Simulation summary

Within HSE06, InAlAsSb(11-20) surface (space group P3m1, trigonal) (6.5 Å thick film) is found to have a theoretical bandgap energy of 1.18 eV.
Cs4BeP2 (space group R-3m, rhombohedral) was studied in HSE06, where its theoretical bandgap energy equals 1.67 eV.
ScHfTi6 (space group Amm2) was studied in r²SCAN, where its theoretical bandgap energy equals 0.00 eV.
Within HSE06, HgZn3STe3(010) surface (space group Amm2, orthorhombic) (12.7 Å thick film) is found to have a theoretical bandgap energy of 0.99 eV.
Rb2CaBr4(100) surface (space group C2/m, monoclinic) (12.2 Å thick film) was studied in HSE06, where its theoretical bandgap energy equals 5.23 eV.
Within GGA-PBEsol, Nb12Bi3Sb (space group Fm-3) is found to have a theoretical bandgap energy of 0.00 eV.
The (010) surface of Ni3AgSn3 (space group Cm) (8.2 Å film) was studied in r²SCAN+rVV10, where its theoretical bandgap energy equals 0.00 eV.
Ti2Pt3Zn2 (space group R-3m, rhombohedral) was studied in optB88-vdW, where its theoretical bandgap energy equals 0.00 eV.
Within HSE06, YRuO3(001) surface (space group Pnma, orthorhombic) (5.1 Å thick film) is found to have a theoretical bandgap energy of 1.79 eV. Measurements on bulk YRuO3 (Pnma) find a band gap of 0.07 eV (temperature dependence of resistivity).
Ru2ZnAl3(101) surface (space group P4/mmm, tetragonal) (5.8 Å thick film) was studied in HISS+SOC, where its theoretical bandgap energy equals 0.00 eV.
Within r²SCAN+D3(BJ), Y2ZrAs3(110) surface (space group I4/mmm, tetragonal) (8.4 Å thick film) is found to have a theoretical bandgap energy of 0.00 eV.
Within LDA, the (001) surface of CsVSe2 (space group C2/c) (5.3 Å film) is found to have a theoretical bandgap energy of 0.69 eV.
Within HSE06, Co3Cu(110) surface (space group P4/mmm, tetragonal) (3.5 Å thick film) is found to have a theoretical bandgap energy of 0.00 eV.
Np4S3O (space group Pm-3m, cubic) was studied in HSE06, where its theoretical bandgap energy equals 0.00 eV.
Within GGA-PBEsol, Nb4NiPt (space group P2/m) is found to have a theoretical bandgap energy of 0.00 eV.
Sn4SbP2 (space group R-3m, rhombohedral) was studied in r²SCAN+SOC, where its theoretical bandgap energy equals 0.00 eV.
trigonal K2SiH6(11-20) surface (10.6 Å thick film) was studied in r²SCAN, where its theoretical bandgap energy equals 2.00 eV.
Within HSE06, Cd4ZnS4Te (space group C2, monoclinic) is found to have a theoretical bandgap energy of 1.30 eV.
HfTiZr2Se2O10 (space group Cm, monoclinic) was studied in PBE0, where its theoretical bandgap energy equals 2.04 eV.
CoCuSn4 (space group R-3m, rhombohedral) was studied in LDA, where its theoretical bandgap energy equals 0.00 eV.
Within HISS, NaMg2AlS4 (space group I-42m, tetragonal) is found to have a theoretical bandgap energy of 5.03 eV.
Within HSE06, Ba5SrS5O (space group Cm, monoclinic) is found to have a theoretical bandgap energy of 3.27 eV.
Sc2RhZn (space group Fm-3m, cubic) was studied in HSE06, where its theoretical bandgap energy equals 0.00 eV.
Within HSE06, Nb3MoCN2(100) surface (space group Immm, orthorhombic) (10.9 Å thick film) is found to have a theoretical bandgap energy of 0.00 eV.